At the PBEsol level, the neutral Si vacancy (V_Si) in beta-NaFeO2-type magnesium silicon nitride (32 atoms per supercell, pure elements as reference) shows a formation enthalpy of 12.07 eV.
At the WC level, a substitutional F impurity at the O site (F_O) (1-fold site) in PbTi2SnO6 (space group #99) (doped with 16.7% fluorine) shows a net spin magnetisation per cell of 0.921 Bohr magnetons and a highest spin moment of any atom of 0.550 Bohr magnetons.
According to PBE, a neutral Al vacancy in θ-Al2Cu (space group I4/mcm) (24-atom cell, Al-rich) has a formation enthalpy of 1.32 eV.
At the PBEsol level, the (110) surface of Cr3Te4 (space group C2/m) (3.7 Å film) shows a mean NN distance of 2.601 Å, a film thickness (nucleus to nucleus) of 2.742 Å and a shortest interatomic contact of 2.578 Å.
At the PET-OMAD-S (machine-learned potential) level, CsSnI2Cl (space group P4/mmm) shows a bulk modulus B of 19 GPa.
At the PBE level, a neutral Si vacancy (site 2 of 4) in SnSi4C3Ge2 (space group Cm) (30-atom cell) shows a density of electronic states g(E) within roughly 0.4 eV on either side of the Fermi level of 0.194 states/eV per atom.
At the r2SCANh level, the (010) facet of Cs2AuCuO2 (space group #12) (11.6 Å thick film) shows a theoretical band-gap energy of 1.78 eV.
According to LDA, a substitutional I impurity at the Te site (I_Te) (site 2 of 2) in Sn2SSeTe2 (space group #156) (1-in-8 replacement) (remark: doubtful: it includes the strain energy of another functional's geometry) has an energy of substitution of -1.07 eV.
According to LDA, Sb2S2Te (space group #8) has a harmonic mean of the directional hole effective masses of 0.159 m_0.
According to WC, the (001) facet of ordered W0.6Mo0.4Si2 (space group #69) (11.3 Å thick film) has a WF of 4.20 eV.
At the rev-vdW-DF2 level, V3Bi2 (space group #166) (remark: doubtful: it includes the strain energy of another functional's geometry) shows a ΔE_f of 0.15 eV/atom.
According to PBEsol, a substitutional In impurity at the Si site (In_Si) in ordered Sn1.5Si1.5N4 (space group #174) (1-in-6 replacement) has an energy of substitution of 4.58 eV.
At the PBEsol level, Sc3Al2N5 (space group C2/m) (remark: doubtful) shows a conduction-band effective mass of 0.31 m_0.
According to PET-MAD-S 1.6+D3(BJ) (machine-learned potential), HfTiN2Cl2 (space group #11) (remark: without LO-TO splitting) has a highest optical phonon frequency at Γ of 746 cm^-1.
According to PW91, the (110) facet of chalcopyrite cadmium germanium diarsenide (8.4 Å thick film) has a conduction band minimum below the vacuum level of 4.31 eV.
At the PBEsol level, the (11-20) facet of Ru2Ni (space group #164) (5.3 Å thick film) shows a mean NN distance of 2.458 Å, a film thickness (nucleus to nucleus) of 3.648 Å and a shortest interatomic contact of 2.440 Å.
According to PBEsol, the (001) surface of Mo4GaSe8 (space group F-43m) (15.2 Å film) has a magnetic moment per atom of 0.03 μ_B/atom.
At the PBE level, the (100) facet of gallium(III) antimonide (space group #119) (13.6 Å thick film) shows a γ_surf of 0.39 J m-2.
According to HSE06@PBE, the (010) surface of Ge2N2O (space group Cmc21) (11.7 Å film) has a theoretical minimum direct band gap of 2.884 eV.
At the PBE0@PBE level, a nanosheet of rhombohedral dibismuth triselenide (number of layers: 1) shows a conduction band minimum below the vacuum level of 4.55 eV.
According to PBE, a neutral Cu-on-Cd antisite defect (Cu_Cd) in CdCuSb (space group #216) (24 atoms per supercell, pure elements as reference) has a formation enthalpy of 0.39 eV.
According to r2SCAN, the (10-11) facet of GeSb2Se2Te2 (space group #166) (10.6 Å thick film) has an IP of 4.60 eV.
At the PW91 level, a (100) film of PdSn (about 9 Å thick, with Bi for the outermost Sn) shows a density of electronic states g(E) within roughly 0.2 eV on either side of the Fermi level of 0.544 states/eV per atom.
At the PBE level, a substitutional Pb impurity at the Sb site (Pb_Sb) in Ta3Sb (space group #223) (1-in-8 replacement) shows a density of electronic states g(E) within roughly 0.4 eV on either side of the Fermi level of 0.510 states/eV per atom.
At the PBE+D3(BJ) level, CdCl2 (space group R-3m) shows a theoretical band-gap energy of 3.43 eV. Experiment gives CdCl2 (R-3m) a band gap of 6.4 eV (single crystal, near-normal-incidence reflectance).
At the HSE06 level, Al2PAs (space group P3m1) shows a theoretical maximum bandgap in the neighbourhood of the Fermi energy of 2.522 eV and a theoretical energy gap between occupied and unoccupied states of 2.522 eV.
At the r2SCAN level, Nb substituting for W in K2WO4 (space group P-1) (1 in 4) shows a cell parameter a of 6.206 Å, a length of lattice vector b of 6.818 Å, a length of lattice vector c of 7.569 Å, a ⟨d⟩ from the doped site to its 4 NNs of 1.861 Å and a volumetric strain based on volume per atom of 0.854 %.
According to PBE+D3, the (10-10) facet of wurtzite indium monophosphide (3.6 Å thick film) has an IP of 5.31 eV. Experimentally, InP (F-43m) has an ionisation energy of 5.75 eV.
At the revTPSS level, the (100) surface of BaSrHfZrO6 (space group I-4) (11.7 Å film) shows a theoretical band-gap energy of 3.74 eV.
According to HSE06@PBE, Li2SiO3 (space group Cmc21) has a theoretical band-gap energy of 7.09 eV.
At the PBE level, the (110) surface of AlGaAs2 (space group P4/mmm) (10.7 Å film) shows a mean NN distance of 2.591 Å, a film thickness (nucleus to nucleus) of 8.307 Å and a shortest interatomic contact of 2.559 Å.
According to LDA, the (11-20) facet of MgAl2Si2 (space group #164) (8.1 Å thick film) has a WF of 4.43 eV.